C6H18Cl4MnN2 (P21/c): calculated and measured properties

Volume
- calculated, r2SCAN+rVV10: 10.97 Å³/atom
- expt.: 11.18 Å³/atom (295 K, diffraction)